Computed values

Gd2BiO2 (space group I4/mmm) / r2SCAN / net magnetic moment μ: 2.8 Bohr magnetons per atom
W2CoPt (space group #47), on the lattice of W2IrPt / r2SCAN-L / net magnetic moment μ: 0.2 Bohr magnetons per atom
Mn2O3 (space group Ia-3) / AM05 / net magnetic moment μ: 1.6 Bohr magnetons per atom
CuCo (space group Pmma) / PBEsol / net magnetic moment μ: 0.8 Bohr magnetons per atom
Mn4CoIr3 (space group #139) / PBEsol / net magnetic moment μ: 2.0 Bohr magnetons per atom
Mn2Co3In (space group #65) / optPBE-vdW / net magnetic moment μ: 1.4 Bohr magnetons per atom
rokühnite (H4FeO2Cl2), +3% uniaxial strain along [001], other dimensions held / PBEsol / net magnetic moment μ: 0.4 Bohr magnetons per atom; vs measured: unstrained H4FeO2Cl2 (C2/m): saturation moment per atom = 0.4722 μB (in a saturating field, 4 K, static-field magnetization)
CrCoGe (space group #194) / PBEsol+SOC / net magnetic moment μ: 0.8 Bohr magnetons per atom
Sr2LuFeO6 (space group Fm-3m), +2% biaxial strain in the (001) plane / mBJ (remark: not the ground state) / net magnetic moment μ: 0.3 Bohr magnetons per atom
Nb2Fe7 (space group #12), on the lattice of Hf2Fe7 / PBEsol / net magnetic moment μ: 1.4 Bohr magnetons per atom
NbWCo4 (space group F-43m) / vdW-DF2 / net magnetic moment μ: 0.2 Bohr magnetons per atom
Cs2InCrBr6 (space group #225) / r2SCAN50 (remark: not the ground state) / net magnetic moment μ: 0.3 Bohr magnetons per atom
FeNi8Cu2 (space group #12) / r2SCAN / net magnetic moment μ: 0.7 Bohr magnetons per atom
UPt2P2 (space group #129) / PBEsol (remark: doubtful) / net magnetic moment μ: 0.5 Bohr magnetons per atom
Mn2GeBr6 (space group #163) / revM06 / net magnetic moment μ: 1.1 Bohr magnetons per atom
tetragonal double perovskite Sr2FeNbO6 / PBEsol (remark: not the ground state) / net magnetic moment μ: 0.5 Bohr magnetons per atom